Computed values

HSE06@PBE gives trigonal hafnium oxide HfO₂ in P-3m1, no. 164 a theoretical smallest direct gap of 6.739 eV. Experiment gives HfO2 (phase not stated) a smallest direct gap of 5.9 eV.

PBEsol predicts that rock salt GaN has a theoretical smallest direct gap of 2.790 eV. Experiment gives GaN (wurtzite, P63mc) a band gap of 3.5 eV (300 K).

PBE0@PBE predicts that Sn3ZnO4 in Pmm2 has a theoretical smallest direct gap of 3.032 eV.

LDA predicts that the (010) facet of orthorhombic HfSiO₄ in Cmmm, no. 65 (slab thickness = 9.8 Å) has a theoretical smallest direct gap of 0.924 eV.

RPBE predicts that a slab cut parallel to the (001) plane of hafnium zirconium oxide HfZrO₄ (thickness ≈ 8 Å, indexed as {101} in the underlying tetragonal cell, S substituted for the outermost O) has a theoretical smallest direct gap of 2.139 eV.

HSE06@PBE predicts that monoclinic CdSbS₂Br in C2/m, no. 12 has a theoretical smallest direct gap of 2.434 eV.

PBE0@PBE gives the (11-20) surface of wurtzite AlP in P63mc (3.9 Å film) a theoretical smallest direct gap of 3.911 eV. As measured, bulk AlP (zincblende, F-43m) has a smallest direct gap of 3.63 eV (at zone centre, extrapolated to 0 K).

HSE06 gives the (0001) surface of hexagonal-diamond Ge in P63/mmc (16.7 Å film, hydrogen-capped) a theoretical smallest direct gap of 0.518 eV.

revTPSS predicts that a slab cut parallel to the (010) plane of gallium aluminum nitride GaAl₂N₃ (~14 Å thick ({110} of the parent cubic lattice)) has a theoretical smallest direct gap of 2.613 eV.

r2SCAN gives scheelite SrWO₄ a theoretical smallest direct gap of 4.845 eV.

HSE06@PBE gives WMoS2Se2 in Cm a theoretical smallest direct gap of 1.867 eV. As measured, WMoS2Se2 (alloy, P63/mmc) has an optical gap of 1.74 eV (nanostructure, UV-Vis absorbance).

HSE06@PBE predicts that the (10-10) facet of wurtzite InP (slab thickness = 10.9 Å) has a theoretical smallest direct gap of 1.558 eV. In the lab, InP (P63mc) shows a band gap of 1.42 eV (nanostructure, 300 K, photoluminescence).